Simulation summary

| Compound | Space group | Case | Functional | Remark | Result | experiment |
|---|---|---|---|---|---|---|
| monoclinic Mo8V3 | C2/m | (100) surface, film thickness 4.7 Å | HSE06 | - | WF 4.22 eV | - |
| RbNiInCl6 | P312 | - | HSE06 | - | cell length a 6.448 Å; lattice constant c 7.433 Å; D_calc 2.926 g cm⁻³; average nearest-neighbor distance 2.539 Å; minimum nearest-neighbour distance 2.429 Å | - |
| orthorhombic WV3 | Cmcm | - | r2SCAN | - | density of states N(E) averaged over approximately E_F ± 0.2 eV 1.272 states/eV per atom | - |
| orthorhombic MoTiHf2N2 | Amm2 | (010) surface, film thickness 3.7 Å | r2SCAN | - | density of states N(E) averaged over approximately E_F ± 0.2 eV 0.938 states/eV per atom | - |
| tetragonal NbZrCN | P4mm | - | SevenNet-l3i5 (machine-learned potential) | - | VRH shear modulus G 133.1 GPa; E_Hill 339.2 GPa; elastic stiffness c11 428.0 GPa; elastic stiffness c12 223.6 GPa; elastic stiffness c13 113.5 GPa; elastic stiffness c33 500.1 GPa | - |
| hexagonal Ni4Zr3Si2 | P-62m | (10-10) surface, film thickness 5.4 Å | PBEsol | - | surface formation energy 2.48 J/m² | - |
| Ti2Ge | I4/mcm | (101) surface, 11.7 Å film | HSE06 | - | calculated band-gap energy 0.00 eV | - |
| tetragonal Ru4Ca4BC3 | I4mm | - | PET-MAD-S 1.6 (machine-learned potential) | - | B_0 66 GPa | - |
| hexagonal Mn2Ge | P-62m | (10-10) surface, film thickness 16.7 Å | PBEsol | - | surface formation energy 2.03 J/m² | - |
| monoclinic Pt4Ta4Si3Ge | Pm | - | HSE06 | - | mean atomic volume 15.2 Å³ per atom | - |
| hexagonal Co6LiGe6 | P6/mmm | (10-11) surface, film thickness 7.5 Å | PBEsol | - | WF 4.94 eV | - |
| hexagonal Sn3TiSr | P63/mmc | (11-20) surface, film thickness 10.4 Å | HSE06 | - | calculated band-gap energy 0.00 eV | - |
| ilmenite SnZnO3 | - | (10-11) surface, film thickness 4.4 Å | r²SCAN+D3(BJ)-ATM | - | electron affinity 4.95 eV | - |
| tetragonal AlTi3 | I4/mmm | (100) surface, film thickness 5.9 Å | LDA | - | density of states N(E) averaged over approximately E_F ± 0.2 eV 1.553 states/eV per atom | - |
| tetragonal SnMg7 | I4/mmm | - | vdW-DF-cx | doubtful: it includes the strain energy of another functional's geometry | heat of formation -0.07 eV per atom | - |
| Ni3N | P6322 | - | PET-OMat-S (machine-learned potential) | - | mean atomic volume 9.8 Å³ per atom | - |
| tetragonal Ni2Co2Fe3Mn3 | P4mm | Cu_Ni (site 1 of 2), dopant: Cu, 12.5% | PBEsol | doubtful | density of states N(E) averaged over approximately E_F ± 0.4 eV 1.327 states/eV per atom; spin polarization near the Fermi level 11.18 %; total magnetization of the cell 32.89 μB; maximum local spin moment 2.245 μB | - |
| monoclinic MnPSe4 | C2/m | 2D sheet, 2-layer | PBEsol | - | calculated band-gap energy 0.00 eV | - |
| monoclinic LuCa4B3O10 | Cm | V_B× (site 2 of 2), 36-site supercell | DD-RSH-CAM | doubtful | calculated maximum bandgap in the neighbourhood of the Fermi energy 4.664 eV | - |
| tetragonal BiAgF4 | P4/mmm | (101) surface, film thickness 13.0 Å | vdW-DF3-opt2 | doubtful: it includes the strain energy of another functional's geometry | surface formation energy 0.40 J/m² | - |
| orthorhombic PbCsI3 | Cmcm | - | PBEsol | - | heat of formation -1.19 eV per atom | PbCsI3 (Pnma): formation enthalpy -538.9 kJ/mol (solution calorimetry in DMSO) |
| YSi2 | P6/mmm | In substituting for Y, 1 in 8 | r2SCAN | - | cell length a 4.084 Å; lattice constant c 4.021 Å; avg. dopant–NN distance (12 neighbors) 3.105 Å; atomic volume change ΔΩ/Ω_0 1.096 % | - |
| Rh3Ta | - | slab model of the (0001) surface, thickness of about 11 Å, with substitution of the outermost Rh by Cu | r2SCAN | - | calculated band-gap energy 0.00 eV | - |
| LaYNi4Sn2 | P-6m2 | - | PBEsol | without LO-TO splitting | maximum zone-center phonon frequency (no LO-TO splitting) 217 cm^-1 | - |
| orthorhombic ZnGeO3 | Pnma | - | MACE-MPA-0 (machine-learned potential) | - | B_0 191 GPa | - |
| hexagonal Zn6Ti2Sc | P6/mmm | - | r2SCAN | - | mean atomic volume 15.5 Å³ per atom | - |
| cubic NiCo5S8 | F-43m | Au_Ni, 1 out of 4 | PBEsol+DMFT | - | largest lasting magnetic moment of any d shell in the paramagnetic regime 0.555 μB; largest unscreened (instantaneous) d-shell local moment 1.589 μB | - |
| monoclinic SnSrSeS | Cm | - | r2SCAN | - | harmonic mean of the directional hole effective masses 0.144 m_0 | - |
| orthorhombic Ga5NiIr6 | Immm | (001) surface, film thickness 6.4 Å | r2SCAN | - | density of states N(E) averaged over approximately E_F ± 0.2 eV 0.590 states/eV per atom; spin polarization near the Fermi level 0.06 %; maximum local spin moment 0.607 μB | - |
| orthorhombic AgW | Cmme | (110) surface, film thickness 10.3 Å | HSEsol | doubtful: it includes the strain energy of another functional's geometry | surface formation energy 2.21 J/m² | - |
| Zr2ZnIn | P4/mmm | - | MS-PBEl | - | density of states N(E) averaged over approximately E_F ± 0.2 eV 0.892 states/eV per atom; average Fermi velocity 2.792 10⁵ m/s | - |
| tetragonal Al3Co3Ta2 | P-4m2 | - | r2SCAN | - | density of states N(E) averaged over approximately E_F ± 0.4 eV 0.647 states/eV per atom; spin polarization near the Fermi level -23.53 %; maximum local spin moment 1.577 μB | - |